monoclinic Mo$_{2}$Ta$_{2}$C$_{3}$ (010) surface (C2/m), 7.7 Å film by GGA-PBEsol → work function Φ 4.0 eV
tetragonal In$_{6}$YCa (P4/mmm), Hf$_{\mathrm{Y}}$, 1 in 4 by r²SCAN+SOC (remark: doubtful: it includes the strain energy of another functional's geometry) → substitutional energy 1.6 eV
trigonal Zn$_{2}$Cd$_{2}$S$_{3}$Se (P3m1), Cd$_{\mathrm{Zn}}$ (q = 0) (next to 4 S), 32-atom cell by r²SCAN → average displacement of first-nearest-neighbor atoms away from the defect site 0.143 Å, largest atomic shift in the host crystal 0.162 Å
infinite-layer CuCaO$_{2}$ by PBEsol+U → D(E) averaged from about 0.4 eV below to about 0.4 eV above E$_{F}$ 0.174 states/eV per atom
trigonal NiCo$_{5}$Fe$_{6}$ (P$\bar{3}$m1) by EAM (force field) (remark: without LO-TO splitting) → maximum zone-center phonon frequency (no LO-TO splitting) 288 cm⁻¹
Ta5Si3N (P63/mcm), V substituting for Ta (17-fold site), 10% V by GGA-PBEsol → D(E) averaged from about 0.4 eV below to about 0.4 eV above E$_{F}$ 0.415 states/eV per atom
tetragonal Sn$_{4}$InPd$_{3}$La$_{2}$ (P$\bar{4}$m2) by r²SCAN → D(E) averaged from about 0.4 eV below to about 0.4 eV above E$_{F}$ 0.374 states/eV per atom
orthorhombic Cu$_{5}$NiPt$_{2}$ (Pbam), V$_{\mathrm{Ni}}$ (q = 0), 32-atom cell, from the pure elements by GGA-PBEsol → defect formation energy 1.2 eV
hexagonal Al$_{3}$Cu$_{3}$Ni$_{2}$ (P$\bar{6}$2m) by MS-B86bl → calculated band gap 0.0 eV
GeSi4C2 (Cm), neutral Si vacancy (site 4 of 8), 42-atom cell by optB88-vdW → D(E) averaged from about 0.4 eV below to about 0.4 eV above E$_{F}$ 0.167 states/eV per atom
Hf2RhAl3 (R-3m), Ge substituting for Al, 16.7% Ge by SCAN+rVV10 → D(E) averaged from about 0.4 eV below to about 0.4 eV above E$_{F}$ 0.681 states/eV per atom
α-NiMoO4 (C2/m), Ta substituting for Mo (site 1 of 2), 1 in 4 by r²SCAN+rVV10 → calculated widest gap in the density of states around E$_{F}$ 1.716 eV, calculated HOMO-LUMO gap 0.000 eV [observed: undoped NiMoO4 (C2/m): optical gap 2.81 eV (powder, UV-Vis diffuse reflectance)]
orthorhombic Ga$_{4}$ZnPt$_{3}$Y$_{2}$ (C222) by BLYP → D(E) averaged from about 0.4 eV below to about 0.4 eV above E$_{F}$ 0.512 states/eV per atom
Ga5PNAs2Sb (Cm) by r²SCAN → volume 21 Å3/atom
RbMg4Sb3 (R-3m), Bi substituting for Mg (4-fold site), 1 in 16 by r²SCAN → lattice parameter a 4.787 Å, lattice parameter c 38.85 Å, doped-site bond distance d$_{avg}$, averaged over the 4 nearest neighbours 3.105 Å, atomic volume change ΔΩ/Ω$_{0}$ 1.998 %
orthorhombic BiSc$_{5}$Te$_{4}$ (Immm) by r²SCAN → D(E) averaged from about 0.2 eV below to about 0.2 eV above E$_{F}$ 0.677 states/eV per atom
tetragonal AlInZr$_{2}$ (P4/mmm), Al$_{\mathrm{In}}$ (q = 0), 32-atom cell, from the pure elements by MACE-MPA-0 (machine-learned potential) → defect formation energy -0.1 eV
Hf2CuGa2 (P4/mbm) by GGA-PBEsol → ΔH$_{f}$ -0.4 eV/atom
tetragonal Zn$_{2}$AuLa$_{3}$ (P4/mmm) by LDA (VWN) → D(E) averaged from about 0.2 eV below to about 0.2 eV above E$_{F}$ 1.002 states/eV per atom
tetragonal AlNaI$_{4}$ (I$\bar{4}$), Ga$_{\mathrm{Al}}$, 1 in 8 by GGA-PBEsol → substitutional energy 0.7 eV
tetragonal AmOCl (100) surface (P4/nmm), 7.9 Å film by HSE → net spin moment 2.0 μB per atom
monoclinic Al$_{2}$GaN$_{3}$ (010) surface (Cc), 4.7 Å film by HSE → calculated minimum vertical band gap 2.773 eV [observed: Al2GaN3 (alloy, P63mc): band gap 4.87 eV (film, optical transmittance and reflectance)]
monoclinic PdIrSi$_{2}$ (P2$_{1}$/m) by HSE → calculated band gap 0.0 eV
tetragonal CdLi$_{2}$SiSe$_{4}$ (I$\bar{4}$2m) by PET-OMAD-S (machine-learned potential) → volume 23 Å3/atom